| Compound | Symmetry | System | Theory | Remark | Result | expt. |
|---|---|---|---|---|---|---|
| ordered Sr0.5Ca0.5ZrO3 | P4/mmm, tetragonal | - | rigid-ion Morse (force field) | - | Hill shear modulus 98.65 GPa; Hill-averaged Young's modulus 251.0 GPa; single-crystal elastic constant C11 415.0 GPa; single-crystal elastic constant C12 68.59 GPa; single-crystal elastic constant C13 67.55 GPa; single-crystal elastic constant C33 415.5 GPa | - |
| MnRh2Lu intermetallic | Fm-3m, cubic | - | PET-OMat-S (machine-learned potential) | - | Hill shear modulus 58.37 GPa; Hill-averaged Young's modulus 152.9 GPa; single-crystal elastic constant C11 196.9 GPa; single-crystal elastic constant C12 102.5 GPa; single-crystal elastic constant C44 67.25 GPa; VRH Poisson's ratio 0.310 | - |
| Fe2Pt3AuNi2 intermetallic | Pmm2, orthorhombic | - | EAM (force field) | - | Hill shear modulus 51.93 GPa; Hill-averaged Young's modulus 143.2 GPa; VRH Poisson's ratio 0.378; aggregate compressional wave velocity VP 4.061 km/s; vt (polycrystal) 1.796 km/s; Debye temperature (elastic) 256.4 K | - |
| Al2O3STl2 | R-3m, rhombohedral | - | SevenNet-0 (machine-learned potential) | - | Hill shear modulus 23.21 GPa; Hill-averaged Young's modulus 62.62 GPa; single-crystal elastic constant C11 143.4 GPa; single-crystal elastic constant C12 71.22 GPa; single-crystal elastic constant C13 31.18 GPa; single-crystal elastic constant C33 94.84 GPa | - |
| Hf3SiO8 | P-43m | - | PBE | - | Hill shear modulus 90.02 GPa; Hill-averaged Young's modulus 239.5 GPa; single-crystal elastic constant C11 385.9 GPa; single-crystal elastic constant C12 160.3 GPa; single-crystal elastic constant C44 77.37 GPa | - |
| tin nitride | I-43d, cubic | - | LDA | - | Hill shear modulus 33.11 GPa; Hill-averaged Young's modulus 86.77 GPa; single-crystal elastic constant C11 92.23 GPa; single-crystal elastic constant C12 68.18 GPa; single-crystal elastic constant C44 63.36 GPa | Sn3N4 (γ, spinel, Fd-3m): shear modulus 64 GPa (nanoindentation) |
| N8Si3Ti3 | R3, rhombohedral | - | PET-OMat-S (machine-learned potential) | - | Hill shear modulus 55.89 GPa; Hill-averaged Young's modulus 153.1 GPa; single-crystal elastic constant C11 271.5 GPa; single-crystal elastic constant C12 133.8 GPa; single-crystal elastic constant C13 165.7 GPa; single-crystal elastic constant C33 301.9 GPa | - |
| Hf2GeSiS2 | P-4m2 | - | PET-OMat-S (machine-learned potential) | - | Hill shear modulus 84.88 GPa; Hill-averaged Young's modulus 208.8 GPa; single-crystal elastic constant C11 241.7 GPa; single-crystal elastic constant C12 73.94 GPa; single-crystal elastic constant C13 76.77 GPa; single-crystal elastic constant C33 222.2 GPa | - |
| wurtzite copper(I) chloride | - | - | PBEsol+U | - | Hill shear modulus 12.59 GPa; Hill-averaged Young's modulus 35.05 GPa; single-crystal elastic constant C11 70.37 GPa; single-crystal elastic constant C12 46.83 GPa; single-crystal elastic constant C13 42.43 GPa | CuCl (F-43m): shear modulus 8.9 GPa, Young's modulus 24.8 GPa |
| aluminum arsenide | - | - | r2SCAN | - | Hill shear modulus 45.25 GPa; Hill-averaged Young's modulus 113.4 GPa; single-crystal elastic constant C11 117.6 GPa; single-crystal elastic constant C12 55.90 GPa; single-crystal elastic constant C44 58.52 GPa | shear modulus 44 GPa, Young's modulus 116 GPa, C11 119.9 GPa (zincblende), C12 57.2 GPa (zinc blende, 300 K), C44 57.2 GPa (zinc blende, 300 K) |
| BaGaGeH | P3m1, trigonal | - | r2SCAN | - | Hill shear modulus 38.84 GPa; Hill-averaged Young's modulus 92.19 GPa; single-crystal elastic constant C11 121.8 GPa; single-crystal elastic constant C12 23.79 GPa; single-crystal elastic constant C13 24.12 GPa | - |
| GeSi3Sn2 | F222, orthorhombic | - | MACE-MPA-0 (machine-learned potential) | - | Hill shear modulus 17.29 GPa; Hill-averaged Young's modulus 47.99 GPa; VRH Poisson's ratio 0.388; aggregate compressional wave velocity VP 4.191 km/s; vt (polycrystal) 1.792 km/s; Debye temperature (elastic) 221.1 K | - |
| thorium nickel silicide ThNi2Si2 | I4/mmm, tetragonal | - | PET-OMat-S (machine-learned potential) | - | Hill shear modulus 72.61 GPa; Hill-averaged Young's modulus 187.3 GPa; single-crystal elastic constant C11 242.6 GPa; single-crystal elastic constant C12 93.63 GPa; single-crystal elastic constant C13 109.4 GPa; single-crystal elastic constant C33 228.8 GPa | - |
| Co3Cu4Ti intermetallic | P3m1, trigonal | - | SevenNet-0 (machine-learned potential) | - | Hill shear modulus 30.87 GPa; Hill-averaged Young's modulus 85.52 GPa; single-crystal elastic constant C11 179.8 GPa; single-crystal elastic constant C12 117.1 GPa; single-crystal elastic constant C13 74.46 GPa; single-crystal elastic constant C33 225.4 GPa | - |
| AlBiInP | Pmm2, orthorhombic | - | r2SCAN | doubtful | Hill shear modulus 27.79 GPa; Hill-averaged Young's modulus 71.48 GPa; VRH Poisson's ratio 0.286; aggregate compressional wave velocity VP 4.088 km/s; vt (polycrystal) 2.238 km/s; Debye temperature (elastic) 243.0 K | - |
| In3La intermetallic | P4/mmm, tetragonal | at the lattice parameters of Li3La | PET-OMAD-S (machine-learned potential) | - | Hill shear modulus 24.12 GPa; Hill-averaged Young's modulus 62.83 GPa; single-crystal elastic constant C11 100.4 GPa; single-crystal elastic constant C12 85.01 GPa; single-crystal elastic constant C13 24.94 GPa; single-crystal elastic constant C33 58.25 GPa | - |
| Al3Ba3LaO12Ta | Amm2, orthorhombic | - | MACE-MPA-0 (machine-learned potential) | - | Hill shear modulus 81.93 GPa; Hill-averaged Young's modulus 207.3 GPa; VRH Poisson's ratio 0.265; aggregate compressional wave velocity VP 6.215 km/s; vt (polycrystal) 3.514 km/s; Debye temperature (elastic) 500.4 K | - |
| AsBi2O8V | I-4, tetragonal | - | PET-OMat-S (machine-learned potential) | - | Hill shear modulus 42.49 GPa; Hill-averaged Young's modulus 114.8 GPa; VRH Poisson's ratio 0.351; aggregate compressional wave velocity VP 5.111 km/s; vt (polycrystal) 2.449 km/s; Debye temperature (elastic) 347.6 K | - |
| tin monoxide | Fm-3m, cubic | - | PBEsol | - | Hill shear modulus 23.53 GPa; Hill-averaged Young's modulus 65.75 GPa; single-crystal elastic constant C11 166.6 GPa; single-crystal elastic constant C12 76.54 GPa; single-crystal elastic constant C44 14.76 GPa; VRH Poisson's ratio 0.397 | - |
| Ru3Rh | P-6m2 | - | PET-MAD-S 1.6 (machine-learned potential) | - | Hill shear modulus 139.0 GPa; Hill-averaged Young's modulus 355.2 GPa; single-crystal elastic constant C11 460.9 GPa; single-crystal elastic constant C12 175.9 GPa; single-crystal elastic constant C13 149.6 GPa; single-crystal elastic constant C33 531.5 GPa | - |
| ordered InP0.5Sb0.5 | P-4m2, tetragonal | - | PET-OMat-S (machine-learned potential) | - | Hill shear modulus 23.63 GPa; Hill-averaged Young's modulus 60.44 GPa; single-crystal elastic constant C11 83.96 GPa; single-crystal elastic constant C12 17.86 GPa; single-crystal elastic constant C13 35.03 GPa; single-crystal elastic constant C33 66.28 GPa | - |
| marcasite-type RuSb2 | Pnnm | - | RPBE | - | Hill shear modulus 75.09 GPa; Hill-averaged Young's modulus 183.4 GPa; VRH Poisson's ratio 0.221; aggregate compressional wave velocity VP 4.939 km/s; vt (polycrystal) 2.956 km/s; Debye temperature (elastic) 346.5 K | Debye temperature 359 K (single crystal, calorimetric, specific heat) |
| MnFePtCo5 intermetallic | Pmmm, orthorhombic | - | MACE-MPA-0 (machine-learned potential) | - | Hill shear modulus 83.22 GPa; Hill-averaged Young's modulus 216.3 GPa; VRH Poisson's ratio 0.300; aggregate compressional wave velocity VP 5.316 km/s; vt (polycrystal) 2.842 km/s; Debye temperature (elastic) 411.7 K | - |
| cinnabar-type CdTe | P3221 | - | PBE | - | Hill shear modulus 15.38 GPa; Hill-averaged Young's modulus 40.72 GPa; single-crystal elastic constant C11 55.09 GPa; single-crystal elastic constant C12 23.49 GPa; single-crystal elastic constant C13 32.29 GPa; single-crystal elastic constant C33 63.70 GPa | CdTe (F-43m): shear modulus 14.2 GPa, Young's modulus 38.1 GPa (literature aggregate value) |
| ordered GeS0.5Se0.5 | R-3m, rhombohedral | - | LDA | - | Hill shear modulus 53.58 GPa; Hill-averaged Young's modulus 129.6 GPa; single-crystal elastic constant C11 141.7 GPa; single-crystal elastic constant C12 31.07 GPa; single-crystal elastic constant C13 50.55 GPa; single-crystal elastic constant C33 119.7 GPa | - |
| CoPt4Ni3 | P4mm | - | PET-OMat-S (machine-learned potential) | - | Hill shear modulus 79.09 GPa; Hill-averaged Young's modulus 210.0 GPa; single-crystal elastic constant C11 278.6 GPa; single-crystal elastic constant C12 173.7 GPa; single-crystal elastic constant C13 165.1 GPa; single-crystal elastic constant C33 264.3 GPa | - |
| rhombohedral Sb2Se3 | R-3m | - | PET-MAD-S 1.6+D3(BJ) (machine-learned potential) | - | Hill shear modulus 22.14 GPa; Hill-averaged Young's modulus 55.61 GPa; single-crystal elastic constant C11 77.42 GPa; single-crystal elastic constant C12 21.61 GPa; single-crystal elastic constant C13 24.72 GPa; single-crystal elastic constant C33 50.40 GPa | - |
| zirconium carbide | Fm-3m, cubic | at the lattice parameters of TaC | PET-OMAD-S (machine-learned potential) | - | Hill shear modulus 208.6 GPa; Hill-averaged Young's modulus 536.1 GPa; single-crystal elastic constant C11 895.5 GPa; single-crystal elastic constant C12 175.9 GPa; single-crystal elastic constant C44 142.4 GPa; VRH Poisson's ratio 0.285 | unstrained ZrC (B1, Fm-3m): Young's modulus 400 GPa; unstrained ZrC (NaCl type, Fm-3m): shear modulus 165 GPa; unstrained ZrC (face-centred cubic, Fm-3m): Poisson's ratio 0.2 |
| zinc indium vanadium arsenide Zn2InVAs4 | I-4, tetragonal | - | PET-OMAD-S (machine-learned potential) | - | Hill shear modulus 16.23 GPa; Hill-averaged Young's modulus 44.93 GPa; single-crystal elastic constant C11 81.82 GPa; single-crystal elastic constant C12 58.39 GPa; single-crystal elastic constant C13 55.79 GPa; single-crystal elastic constant C33 79.46 GPa | - |
| ordered Mg0.5Cd0.5Se | P3m1, trigonal | at the lattice parameters of MgZnSe2 | vdW-DF2 | - | Hill shear modulus 12.30 GPa; Hill-averaged Young's modulus 34.58 GPa; single-crystal elastic constant C11 79.40 GPa; single-crystal elastic constant C12 55.99 GPa; single-crystal elastic constant C13 47.23 GPa | - |
| AgGaTe2 | I-42d | - | r2SCAN | - | Hill shear modulus 17.87 GPa; Hill-averaged Young's modulus 47.48 GPa; single-crystal elastic constant C11 62.69 GPa; single-crystal elastic constant C12 37.90 GPa; single-crystal elastic constant C13 39.14 GPa | - |
| hafnium niobium germanide HfNbGe4 | F222, orthorhombic | - | PET-MAD-S 1.6 (machine-learned potential) | - | Hill shear modulus 92.56 GPa; Hill-averaged Young's modulus 222.4 GPa; VRH Poisson's ratio 0.201; aggregate compressional wave velocity VP 5.168 km/s; vt (polycrystal) 3.160 km/s; Debye temperature (elastic) 405.8 K | - |